DFT results

Task: estimate the DFT-r2SCAN result for GdPdAs [R3m, no. 160] (remark: the magnetic order is undecided).
Answer: site magnetic moment (max.) 7.04 μB, saturation magnetization 0.43 T, modulus of the electron spin polarization P(EF) 70 % and ferromagnetic stabilization energy relative to the lowest competing magnetic order -3 meV per magnetic atom

Task: estimate the DFT-r2SCAN result for Rb2NaAs7 [P1, no. 1].
Answer: cell volume per atom 33.6 Å³/atom

Q: What does DFT-HSE06 give for LiGaH4 [I41/a, no. 88]?
A: The calculated band gap is 4.75 eV.

Q: What does DFT-HSE06 give for SrLu2O4 [Fd-3m, no. 227]?
A: The calculated band gap is 4.91 eV.

Q: What does DFT-PBE give for CsCrCl4 [C2/c, no. 15]?
A: The site magnetic moment (max.) is 2.62 μB, the saturation magnetization is 0.17 T and the ferromagnetic stabilization energy relative to the lowest competing magnetic order is 0.0 meV per magnetic atom.

Q: What does DFT-HSE06 give for LiAlS2 [I41/amd, no. 141]?
A: The calculated Eg^dir is 3.38 eV.

Task: estimate the DFT-HSE06 result for Tl2MgF4 [I4/mmm, no. 139].
Answer: calculated Eg^dir 4.69 eV

Task: estimate the DFT-r2SCAN result for Mg3NbB6 [R3m].
Answer: shear modulus μ 105 GPa and Young's modulus 254 GPa

Q: What does r2SCAN+rVV10 give for Ca2CuO2Br2 [I4/mmm]?
A: The ρ_calc is 4.38 g/cm³, the energy relative to competing phases is -15 meV per atom and the E_coh is 4.66 eV/atom.

Task: estimate the DFT-r2SCAN result for BeAl2O4 [P-3m1, no. 164].
Answer: cell volume per atom 8.2 Å³/atom
Experiment gives BeAl2O4 (Pnma) a volume of 8.16 Å³/atom (diffraction).

Task: estimate the DFT-r2SCAN result for MnAg7O2 [C2/m, no. 12].
Answer: ρ_calc 9.18 g/cm³, energy relative to competing phases 30 meV per atom, E_coh 3.47 eV/atom and DOS(EF) 0.31 per eV per atom

Task: estimate the DFT-r2SCAN result for Cs2CuAlF6 [Fm-3m, no. 225].
Answer: total magnetic moment per atom 0.00 μ_B/atom

Q: What does DFT-r2SCAN give for ThPdSn [P63mc, no. 186]?
A: The formation enthalpy is -0.91 eV/atom.

Q: What does r2SCAN+U give for LiCoMnO4 [Imma, no. 74] (element: Li)?
A: The mean binding energy of lithium in the compound is 5.10 eV/atom, the average potential vs. Li metal for complete Li removal is 5.10 V, the (V_filled − V_empty)/V_empty for Li insertion is 2.5 %, the energy above competing phases after complete Li removal is 152 meV per atom and the average deinsertion voltage Vav (100% of Li removed) is 5.10 V.

Task: estimate the DFT-PBE result for Ra(IO3)2 [C2/c, no. 15].
Answer: calculated Eg^dir 3.64 eV

Task: estimate the RPBE result for WNiIr [P21/m] (compare: mixture).
Answer: RPBE equilibrium volume 14.02 Å³/atom and RPBE formation energy -0.217 eV/atom